DFT results

| crystal | space group | system | theory | remark | result | expt. |
|---|---|---|---|---|---|---|
| La2Mn3P4Rh | P-4m2, tetragonal | - | DFT-r2SCAN | - | lattice parameter a 3.931 Å; lattice constant c 10.71 Å | - |
| ClSbSe | P3m1, trigonal | - | PET-MAD-S 1.6+D3(BJ) (machine-learned potential) | - | mean atomic volume 27.6 A^3/atom | - |
| Co3Ni2ZnSi9 | C2/m | close pair | DFT-HSE06 | doubtful: it includes the strain energy of another functional's geometry | defect pairing energy (negative when pairing is favourable) 0.048 eV | - |
| Ni2Si3 | P6_3/mmc, hexagonal | platinum incorporated on the nickel sublattice, 1/12 substitution | BLYP | - | DOS near E_F (about ±0.4 eV) 0.274 states/eV per atom | - |
| Al2Y3Zn(10-10) | P-3m1, trigonal | d_slab = 4.4 Å | DFT-HSE06 | - | calculated electronic band gap 0.00 eV | - |
| Ti3C2Si | P63/mmc | Nb substituting for Ti (3-fold site), 1 in 24 | DFT-PBEsol | - | energy of substitution 0.38 eV | - |
| Ca2Cu3Ge | P63/mmc | neutral Ge vacancy, 36-atom cell | DFT-r2SCAN | - | mean outward NN displacement Δr around the defect 0.017 Å; maximum displacement of a host atom from its unrelaxed position 0.115 Å | - |
| C3Ti2W2(010) | C2/m, monoclinic | d_slab = 7.6 Å | DFT-PBEsol | - | DOS near E_F (about ±0.2 eV) 0.602 states/eV per atom | - |
| ordered CsCl0.75Br0.25 | I4/mmm, tetragonal | neutral cesium vacancy (next to 2 Br and 4 Cl), 32-atom cell, μ_i = μ_i(pure element) | PET-OMat-S (machine-learned potential) | - | ΔE_f 2.99 eV | - |
| Ni2O6SrTe | R3, rhombohedral | neutral tellurium vacancy, 40-atom cell, μ_i = μ_i(pure element) | DFT-r2SCAN | doubtful: a label or description may not fit the structure that was computed | ΔE_f 5.12 eV | - |
| LaPS | Pnma, orthorhombic | germanium incorporated on the phosphorus sublattice, 1/8 substitution | PBEsol+D3 | doubtful: it includes the strain energy of another functional's geometry | energy of substitution 0.95 eV | - |
| Zr2N2Se | P63/mmc | (10-11) surface, 6.1 Å film | HISS | - | calculated direct band gap 2.085 eV | - |
| FeGa3 (iron trigallide) | P4_2/mnm, tetragonal | scandium incorporated on the gallium sublattice (2-fold site), 1/24 substitution | DFT-HSE06 | doubtful: it includes the strain energy of another functional's geometry | energy of substitution -0.05 eV | - |
| PtS9SeSn4 | Cm, monoclinic | 2D form, 2L | TASK | doubtful | ionisation energy 6.91 eV | - |
| CdCu2S2Se2Si(110) | Fmm2, orthorhombic | d_slab = 13.9 Å | DFT-PBEsol | - | E_vac − E_CBM 4.95 eV | - |
| HfMg3Zr12 | P4/mmm, tetragonal | neutral zirconium vacancy (site 2 of 5), 32-atom cell, μ_i = μ_i(pure element) | optB88-vdW | doubtful: it includes the strain energy of another functional's geometry | ΔE_f 2.17 eV | - |
| As2CuY(100) | I4/mmm, tetragonal | d_slab = 7.7 Å | DFT-PBEsol | - | calculated electronic band gap 0.00 eV | - |
| Ir2Sc3Zn(110) | P4/mmm, tetragonal | d_slab = 6.7 Å | r2SCAN+SOC | doubtful: it includes the strain energy of another functional's geometry | γ_surf 1.69 J/m² | - |
| KSe2Tl(101) | I4/mcm, tetragonal | d_slab = 13.2 Å | HSE12s+SOC | - | ionisation energy 5.46 eV | - |
| Nb6MoRu | Pm-3 | Ti substituting for Nb, 1 in 24 | DFT-PBEsol | - | DOS near E_F (about ±0.4 eV) 1.005 states/eV per atom | - |
| IrNi | I4_1/amd, tetragonal | - | DFT-PBEsol | - | DOS near E_F (about ±0.2 eV) 1.091 states/eV per atom; average band velocity magnitude at E_F 3.473 10⁵ m/s; G_VRH 147.5 GPa; Hill Young's modulus E_H 383.0 GPa; C11 432.8 GPa; C12 261.1 GPa | - |
| zircon (ZrSiO4) | - | - | DFT-PBEsol | - | calculated largest gap near E_F 4.695 eV; calculated HOMO-LUMO energy gap ΔE_HL 4.695 eV | band gap = 7.1 eV (estimate from synchrotron-excited luminescence spectra) |
| In4Sc5Zr(110) | P4/mmm, tetragonal | d_slab = 4.6 Å | HSE12s | - | DOS near E_F (about ±0.2 eV) 0.804 states/eV per atom | - |
| LaMgNO | Pca2_1, orthorhombic | - | DFT-PBEsol | - | minimum optical phonon frequency ω_min at the Γ point (imaginary modes negative) 98.91 cm^-1 | - |
| Cu4Ge2S2SeTe3 | P1, triclinic | - | rMS-RPBEl | doubtful: it includes the strain energy of another functional's geometry | heat of formation -0.09 eV/atom | - |
| Ca3Ga3Ge2Rh(10-10) | P-62m, hexagonal | d_slab = 5.9 Å | optB88-vdW | - | WF 2.96 eV | - |
| ordered Sn0.25Ge0.125Si0.625 | Cmm2, orthorhombic | neutral germanium vacancy, 32 atoms per supercell | DFT-PBEsol | doubtful: the moment doesn't fit the electron count, so bands are partly filled on this k-mesh | net spin magnetic moment per cell 0.649 μB; largest local magnetic moment (spin contribution) 0.052 μB | - |
| Ge2Ru3Sc3Si | P-62m, hexagonal | - | r2SCAN+SOC | - | DOS near E_F (about ±0.2 eV) 0.246 states/eV per atom | - |
| γ-CuTi-type AgTi | - | hafnium incorporated on the titanium sublattice, 1/16 substitution | DFT-r2SCAN | - | lattice parameter a 2.911 Å; lattice constant c 8.166 Å; average of the 12 shortest interatomic distances from the doping site 2.918 Å; relative change in volume per atom 0.995 % | - |
| Ca3Cu4Si2 | C2/m | (010) surface, 6.0 Å film | DFT-PBEsol | - | γ_surf 1.23 J/m² | - |
| ordered Ta0.875Nb0.125(100) | I4/mmm, tetragonal | d_slab = 4.6 Å | DFT-PBEsol | - | DOS near E_F (about ±0.2 eV) 1.402 states/eV per atom | - |
| S3Se5Ta2W2 | Pm, monoclinic | neutral tantalum vacancy (site 1 of 2), 24-atom cell, μ_i = μ_i(pure element) | r2SCAN+D3(BJ) | - | ΔE_f 4.54 eV | - |